DFT-r2SCAN run on monoclinic CuNbO3 (space group P21/c, no. 14), -0.8% biaxial strain in the (100) plane finished: volume = 11 Å³ per atom; vs experiment: unstrained CuNbO3 (C2/m): volume = 13.54 Å³/atom (diffraction)
EAM (force field) run on monoclinic Co2Ag3Cu2 (space group C2/m, no. 12) finished: volume = 14 Å³ per atom